compound & space group & functional & remark & mean atomic volume [Å3/atom] & measured \\
\hline
Si5C4Sn & P1 & DFT-PBE & - & 13.3 & - \\
Ta₃HfSi₄ & Pmm2, orthorhombic & DFT-PBE & - & 16.5 & - \\
rhombohedral barium metatitanate & - & PET-OMat-S (machine-learned potential) & - & 13.6 & volume 12.83 Å³/atom (diffraction) \\
Sn (elemental tin) & Cmcm, orthorhombic & optB88-vdW & - & 36.5 & Sn (I41/amd): volume 27.05 Å³/atom (diffraction) \\
ordered Ba₀.₅Sr₀.₅F₂ & Pmn2₁, orthorhombic & DFT-PBE & - & 17.2 & - \\
Al3PN2 & Cmc21 & DFT-PBE & - & 13.3 & - \\
SbGaSe₂Te & Cm, monoclinic & PBE+D3(BJ) & - & 25.3 & - \\
stishovite (silicon(IV) oxide) & P4₂/mnm, tetragonal & rigid-ion Morse (force field) & - & 8.4 & volume 7.79 Å³/atom (diffraction) \\
TiGeSi & F222 & DFT-PBE & - & 15.1 & - \\
β-tungsten monocarbide & - & PET-OMat-S (machine-learned potential) & - & 10.5 & WC (P-6m2): volume 10.38 Å³/atom (300 K, diffraction) \\
BiSeBr & Pnma & MS2 & - & 31.4 & - \\
ZnMnS₂ & P3m1, trigonal & DFT-PBEsol & not the ground state & 20.2 & - \\
AlBiScLaO₆ & R3, rhombohedral & DFT (LDA) & - & 12.7 & - \\
Ti2S3Se & Cm & DFT (LDA) & - & 18.2 & - \\
Ga₂In₂N₃As & Cm, monoclinic & DFT-PBEsol & - & 15.9 & - \\
Sn2Si3Ge & Cm & DFT-PBE & - & 25.6 & - \\